When SiMo4Ge7 [Pm, #6] is calculated with PBEsol, the density of states within about 0.4 eV of the Fermi level is 0.152 states/eV per atom. We ran PBE on ScGaN2 [P3m1, #156] (biaxially strained by +1% in the (11-20) plane) and found that its static dielectric constant is 13.4. When Mn2ZrTiO6 [R3] (-1.5% biaxial strain in the (0001) plane) is calculated with LAK, the largest spin moment on one atom is 4.406 μB. When iron diantimonide [Pnnm, #58] (initial space group Pnn2) is calculated with LDA (remark: doubtful: it includes the strain energy of another functional's geometry), the formation energy is -0.02 eV/atom. Measurements on it find a formation enthalpy of -15.1 kJ/mol, or -0.0522 eV/atom (298 K). We ran PBE on LiBe2SiGe [P4/nmm] (-0.5% biaxial strain in the (001) plane) and found that its energy relative to the unstrained cell is 0.294 meV/atom and its mean in-plane stress, positive in tension is -0.804 GPa. We ran PBE on CdHgSe2 [P-4m2, #115] (biaxially strained by -1.5% in the (001) plane) (remark: without LO-TO splitting) and found that its highest zone-center phonon is 167 cm-1. When Sn5Si [P-3m1, #164] is calculated with PW91, the elastic constant C44 is 20.51 GPa, the Poisson's ratio (Hill average) is 0.273, the Vickers hardness (empirical estimate) is 3.249 GPa, the longitudinal speed of sound in a polycrystal is 3.682 km/s, the transverse speed of sound in a polycrystal is 2.059 km/s and the elastic Debye temperature is 210.8 K. We ran HSE06 on hexagonal germanium(IV) oxide (uniaxial strain ε = +0.75% along [11-20]) and found that its theoretical band gap is 5.07 eV. Experiment gives unstrained GeO2 (hexagonal, quartz type, P3121) a band gap of 6.6 eV. We ran r²SCAN+rVV10 on 1T-TiTe2 [P-3m1] and found that its volume is 27.4 Å³/atom. Experiment gives it a volume of 26.76 Å³/atom (diffraction). We ran r2SCAN on wurtzite SiGe [P63mc] and found that its elastic constant C13 is 27.83 GPa, its elastic constant C33 is 204.4 GPa, its elastic constant C44 is 50.19 GPa, its Poisson's ratio (Hill average) is 0.203, its Vickers hardness (empirical estimate) is 9.480 GPa and its longitudinal speed of sound in a polycrystal is 6.575 km/s. When γ-TiCu (uniaxial strain ∥ [110]: +1.5%, transverse dimensions constant) is calculated with r2SCAN, the density of states within about 0.2 eV of the Fermi level is 0.582 states/eV per atom, the mean Fermi velocity is 3.871 10⁵ m/s, the energy relative to the unstrained cell is 1.805 meV/atom and the uniaxial stress, positive in tension is 3.665 GPa. We ran BLYP on Si7C3 [R3m, #160] and found that its volume is 14.8 Å³/atom. We ran PBE on Ti2AlC MAX phase [P6_3/mmc, #194] (at p = 3 GPa) and found that its density of states within about 0.2 eV of the Fermi level is 0.348 states/eV per atom. When AuPd3 [Pm-3m] (on the lattice of AuAg3) is calculated with revPBE, the bulk modulus is 73 GPa. When tetragonal tungstia [P4/nmm, #129] is calculated with PBE, the theoretical smallest direct gap is 0.668 eV. Experiment gives WO3 (P21/c) a smallest direct gap of 3.5 eV (direct optical gap, photoelectrochemical). When Pb2ZrNbO6 [P4mm, #99] is calculated with SevenNet-l3i5 (machine-learned potential) (remark: without LO-TO splitting), the highest zone-center phonon is 634 cm-1. When B2 VMn is calculated with PBE, the volume is 11.9 Å³/atom. In experiments on it, the volume is 12.19 Å³/atom (diffraction). When Li2BiNbO6 [R3, #146] is calculated with revPBE, the formation energy is -1.73 eV/atom. We ran PBE on PbBi [P4/mmm] and found that its density of states within about 0.2 eV of the Fermi level is 0.527 states/eV per atom and its mean Fermi velocity is 11.01 10⁵ m/s. When WSi2 [P6/mmm] is calculated with r2SCAN, the density is 9.668 g/cm³, the mean distance to the nearest neighbour is 2.513 Å, the lattice constant a is 4.298 Å, the lattice constant c is 2.576 Å and the shortest distance from W to another atom is 2.576 Å. In experiments on WSi2 (C11b, I4/mmm), the density is 9870 kg/m³. When Cd2SnGeAs4 [C2, #5] is calculated with PBEsol, the theoretical band gap is 0.00 eV. When MgZnGe4O10 [Amm2, #38] is calculated with PBE, the shear modulus (Hill average) is 66.83 GPa, the Young's modulus (Hill average) is 176.4 GPa, the Poisson's ratio (Hill average) is 0.320, the longitudinal speed of sound in a polycrystal is 7.064 km/s and the transverse speed of sound in a polycrystal is 3.638 km/s. When barium ferroniobate [P4/mmm, #123] (biaxially strained by +3% in the (001) plane) is calculated with LDA (remark: not the ground state), the magnetic moment is 0.37 μB/atom. When Ti2Co3Al3 [P-4m2, #115] (biaxially strained by +1.5% in the (001) plane) is calculated with RPBE, the density of states within about 0.2 eV of the Fermi level is 0.977 states/eV per atom.